Simulation summary

* Co (Fm-3m, #225): PBE (remark: doubtful) ρ_calc 9.531 g/cm3, mean nearest-neighbour distance 2.440 Å, unit-cell parameter a 3.450 Å, average of the 12 shortest interatomic distances from the Co site 2.440 Å; vs measured: density 8.8 g/cm³ (fcc, 298 K), a = 3.55 Å (fcc, 298 K)
* ZrHfSe4 (P4/mmm): PBEsol ρ_calc 7.112 g/cm3, mean nearest-neighbour distance 2.806 Å, unit-cell parameter a 4.589 Å, cell length c 6.492 Å, average of the 8 shortest interatomic distances from the Hf site 2.803 Å
* TlBiS2 (R-3m, #166): PBEsol ρ_calc 7.581 g/cm3, mean nearest-neighbour distance 2.904 Å, unit-cell parameter a 4.085 Å, cell length c 21.71 Å, average of the 6 shortest interatomic distances from the Bi site 2.830 Å; vs measured: a = 4.104, c = 21.872 Å (295 K, diffraction)
* CdPbSTe (P3m1): PBEsol ρ_calc 6.078 g/cm3, mean nearest-neighbour distance 2.736 Å, unit-cell parameter a 4.208 Å, cell length c 8.538 Å, average of the 4 shortest interatomic distances from the Pb site 3.049 Å
* Li2NiCl4 (Cmmm, #65): PBEsol ρ_calc 2.828 g/cm3, mean nearest-neighbour distance 2.413 Å, unit-cell parameter a 7.174 Å, b 10.05 Å, cell length c 3.490 Å, average of the 6 shortest interatomic distances from the Ni site 2.375 Å
* LiAl7 (P-6m2, #187): PBEsol ρ_calc 2.497 g/cm3, mean nearest-neighbour distance 2.836 Å, unit-cell parameter a 2.839 Å, cell length c 18.65 Å, average of the 12 shortest interatomic distances from the Al site 2.846 Å
* TiMoGeSi3 (Amm2, #38): r²SCAN ρ_calc 5.894 g/cm3, mean nearest-neighbour distance 2.629 Å, unit-cell parameter a 4.581 Å, b 4.598 Å, cell length c 8.043 Å, average of the 10 shortest interatomic distances from the Ti site 2.656 Å
* Ta2W3 (C2/m): PBEsol ρ_calc 18.56 g/cm3, mean nearest-neighbour distance 2.748 Å, unit-cell parameter a 13.16 Å, b 4.507 Å, cell length c 2.784 Å, β (conventional cell) 98.28 degrees
* HCdOBr (P63mc, #186): PBE ρ_calc 4.972 g/cm3, mean nearest-neighbour distance 1.791 Å, unit-cell parameter a 3.807 Å, cell length c 11.14 Å, average of the 6 shortest interatomic distances from the Br site 2.896 Å
* reidite-type HfSiO4: PBE ρ_calc 7.583 g/cm3, mean nearest-neighbour distance 1.745 Å, unit-cell parameter a 4.747 Å; vs measured: density 7.76 g/cm³ (scheelite type), a = 4.719, c = 10.433 Å (scheelite type)
* ZrNb7N8 (Cmmm, #65): r²SCAN ρ_calc 8.125 g/cm3, mean nearest-neighbour distance 2.185 Å, unit-cell parameter a 6.259 Å, b 17.82 Å, cell length c 3.128 Å, average of the 6 shortest interatomic distances from the Zr site 2.211 Å
* TiMo (Cmmm, #65): r²SCAN ρ_calc 7.530 g/cm3, mean nearest-neighbour distance 2.664 Å, unit-cell parameter a 3.182 Å, b 4.664 Å, cell length c 4.274 Å, minimum nearest-neighbour distance for Mo 2.664 Å
* Cr3Ga (Pm-3n, #223): PBEsol ρ_calc 8.042 g/cm3, mean nearest-neighbour distance 2.334 Å, unit-cell parameter a 4.534 Å, average of the 14 shortest interatomic distances from the Cr site 2.635 Å; vs measured: a = 4.65 Å (A15)
* BaPb2Zr3O9 (Amm2): PBEsol ρ_calc 7.370 g/cm3, mean nearest-neighbour distance 2.141 Å, unit-cell parameter a 12.45 Å, b 5.881 Å, cell length c 5.968 Å, average of the 5 shortest interatomic distances from the Ba site 2.863 Å
* InGaO2 (R3m): PBE+D3(BJ) ρ_calc 5.757 g/cm3, mean nearest-neighbour distance 1.986 Å, unit-cell parameter a 3.222 Å, cell length c 20.85 Å, average of the 3 shortest interatomic distances from the O site 2.050 Å
* Cu2SSe (R3m, #160): PBEsol ρ_calc 5.423 g/cm3, mean nearest-neighbour distance 2.241 Å, unit-cell parameter a 3.713 Å, cell length c 18.32 Å, average of the 4 shortest interatomic distances from the Cu site 2.283 Å
* rock-salt ZnS (Fm-3m): PBEsol ρ_calc 5.113 g/cm3, mean nearest-neighbour distance 2.510 Å, unit-cell parameter a 5.021 Å, minimum nearest-neighbour distance for Zn 2.510 Å; vs measured: ZnS (phase not stated): density 4.09 g/cm³ (298 K, CVD)
* WNbS2Te2 (P3m1): PBE+D3(BJ) ρ_calc 7.777 g/cm3, mean nearest-neighbour distance 2.548 Å, unit-cell parameter a 3.393 Å, cell length c 12.77 Å, average of the 3 shortest interatomic distances from the Nb site 2.452 Å
* Sc2FeO3S (P-6m2, #187), AFM stacking of FM (10-10) layers: PBEsol ρ_calc 3.842 g/cm3, mean nearest-neighbour distance 2.063 Å
* NbMoIr3Co3 (Pm, #6): PBE ρ_calc 14.53 g/cm3, mean nearest-neighbour distance 2.601 Å, unit-cell parameter a 5.370 Å, b 4.289 Å, cell length c 5.385 Å, β (conventional cell) 119.7 degrees
* Y2Sc2InN5 (R3m, #160): PBEsol ρ_calc 5.920 g/cm3, mean nearest-neighbour distance 2.314 Å, unit-cell parameter a 3.314 Å, cell length c 40.03 Å, average of the 6 shortest interatomic distances from the In site 2.339 Å
* VAlO3 (R-3): PBEsol ρ_calc 4.531 g/cm3, mean nearest-neighbour distance 1.881 Å, unit-cell parameter a 4.842 Å, cell length c 13.64 Å, minimum nearest-neighbour distance for V 1.981 Å
* Fe2IrGa (Fm-3m, #225): PBEsol ρ_calc 12.32 g/cm3, mean nearest-neighbour distance 2.538 Å, unit-cell parameter a 5.861 Å, average of the 8 shortest interatomic distances from the Ir site 2.538 Å
* TaVSe5 (Pm, #6): PBEsol ρ_calc 6.331 g/cm3, mean nearest-neighbour distance 2.414 Å, unit-cell parameter a 4.919 Å, b 4.318 Å, cell length c 7.740 Å, β (conventional cell) 91.23 degrees